[SevenNet-l3i5+D3(BJ) (machine-learned potential)] β-GaSe (P63/mmc), +2% isotropic strain within the (0001) plane: volume = 25.3 Å³/atom [experiment: unstrained GaSe (P63/mmc): volume = 24.13 Å³/atom (diffraction)]
[PBE] Cd5 Sn1 (R32), -1% isotropic strain within the (0001) plane: volume = 23.4 Å³/atom
[CHGNet 0.3.0 (machine-learned potential)] weberite-type Y3TaO7 (C2221), -2% strain applied along the [010] axis: volume = 13.6 Å³/atom [experiment: unstrained Y3TaO7 (C2221): volume = 13.17 Å³/atom (diffraction)]
[PET-OMAD-S+D3(BJ) (machine-learned potential)] ordered W0.75Mo0.25S1.5Te0.5 (Pm), -0.75% isotropic strain within the (001) plane: volume = 18.1 Å³/atom
[MACE-MPA-0+D3(BJ) (machine-learned potential)] ordered CdSe0.5Te0.5 (P3m1): volume = 32.0 Å³/atom
[PET-MAD-S 1.6 (machine-learned potential)] Zn3SiTe (Pmmm) (remark: doubtful: it relaxed to a cell whose proportions differ from the given one's by over 8%): volume = 22.4 Å³/atom
[PET-MAD-S 1.6 (machine-learned potential)] cubic Ba2BiTaO6 (Fm-3m), +3% uniaxial strain along [111]: volume = 16.0 Å³/atom
[optB86b-vdW] SnO (Pmn21): volume = 18.4 Å³/atom [experiment: SnO (P4/nmm): volume = 17.48 Å³/atom (diffraction)]
[MACE-MPA-0 (machine-learned potential)] ordered Sn0.5Si0.5O2 (Ima2): volume = 24.0 Å³/atom
[PET-OMat-S (machine-learned potential)] PbVN2 (R-3m), at 12 GPa: volume = 12.0 Å³/atom
[PBE] ordered KHgP0.5Sb0.5 (P-6m2): volume = 33.3 Å³/atom
[PET-MAD-S 1.6 (machine-learned potential)] BaCaTi2O6 (P4/mmm): volume = 12.1 Å³/atom